With RPBE+D3, we obtain for an atomically thin sheet of SnTe2 (2L, θ = 180°, Te atop Sn) a work function of 5.0 eV.
With rev-vdW-DF2, we obtain for an atomically thin sheet of C (bilayer, parallel stacking, C above a hollow site) a binding energy of the two layers of 0.337 J/m².
With PBE+D3(BJ), we obtain for Cd4S2TeSe (space group P-4m2) (superlattice, 1/1 stacking) a mean electron mass of 0.08 electron masses.
With rSCAN, we obtain for an atomically thin sheet of Bi2Te3 (double layer, interlayer rotation 180°, Te over a subsurface Te site) a computed smallest direct gap of 0.871 eV.
Calculations on AgPb (space group P4/nmm) (2 + 2 superlattice) with PET-OMat-S (machine-learned potential) yield a bulk modulus of 50 GPa.
Calculations on SnPbSi2CGe3 (space group Pmm2) (superlattice, 1/1 stacking) with GGA-PBE yield an energy of formation of 0.4 eV per atom.
With SevenNet-0 (machine-learned potential), we obtain for Cu6GaSn (space group P-3m1) (superlattice, 2/2 stacking) an energy of formation of 0.0 eV per atom.
With HSE06@PBE, we obtain for Ag2YInTe4 (space group P2221) (superlattice, 2/2 stacking) a computed band gap of 1.6 eV.
With rev-vdW-DF2, we obtain for an atomically thin sheet of GeBiSbTe4 (parallel-stacked bilayer, Te on top of Ge) (remark: doubtful) a work function of 5.4 eV.
Calculations on CaAlIn (space group Imma) (superlattice, 1/1 stacking) with GGA-PBEsol yield a computed band gap of 0.0 eV.
With WC, we obtain for PbHfO3 (space group P4mm) (remark: doubtful: it includes the strain energy of another functional's geometry) an energy of formation of -2.8 eV per atom.
Calculations on FeB (space group Pnma) with r2SCAN meta-GGA yield a density of states within about 0.4 eV of the Fermi level of 0.594 states/eV per atom, a spin polarisation near the Fermi level of -34.74 % and a largest spin moment on one atom of 1.851 μB. When FeB (Pnma) is measured, the ordered moment is 1.1 μB (for Fe, 4 K, magnetisation).
With RPBE, we obtain for CuPt (space group P4/mmm) (superlattice, 1/1 stacking) (remark: doubtful) a density of states within about 0.4 eV of the Fermi level of 0.833 states/eV per atom.
Calculations on ZrWN2 (space group P-6m2) with revTPSS (remark: doubtful: it includes the strain energy of another functional's geometry) yield an energy of formation of -1.0 eV per atom.
With GGA-PBEsol, we obtain for IrPt (space group P-3m1) (2 + 2 superlattice) a volume of 15 Å³ per atom.
Calculations on α-Ta with DFT-LDA yield a computed band gap of 0.0 eV. In experiments on Ta (Im-3m), the band gap is 0 eV (a metal, no gap).
Calculations on an atomically thin sheet of MoTe2 (bilayer, 180° twist, Te above a hollow site) with HSE06@PBE yield a computed smallest direct gap of 1.488 eV.
With HSE06 hybrid DFT, we obtain for an atomically thin sheet of MoSeTe (bilayer, parallel stacking, Te above a hollow site) (remark: doubtful) an ionization potential of 5.9 eV.
With GGA-PBE, we obtain for AlInN2 (space group R-3m) a volume of 11 Å³ per atom.
Calculations on Al2Ga2P3As (space group Pm) (superlattice, 2/2 stacking) with AM05 yield a mean electron mass of 0.32 electron masses.
Calculations on a sheet of WSeTe (two layers, turned 180°, Se over Te) with HSE03 (remark: doubtful) yield an ionization potential of 4.2 eV.
Calculations on Pd4BiAs2PBr4 (space group P1) (1 + 1 superlattice) with GGA-PBE yield a volume of 24 Å³ per atom.
Calculations on Cd4Zn2Se3S3 (space group Pc) (superlattice, 2/2 stacking) with GGA-PBEsol yield a density of 5.171 g/cm³, a mean distance to the nearest neighbour of 2.456 Å, a lattice constant a of 10.11 Å, a lattice constant b of 8.194 Å, a lattice constant c of 7.079 Å and a β of the conventional cell of 90.04 °.
Calculations on an atomically thin sheet of BiSbSe2Te (bilayer, 180° twist, Se on top of Se) with HSE06 hybrid DFT (remark: doubtful: the result may have an error that comes from the set-up or the analysis) yield an electron affinity of 4.7 eV.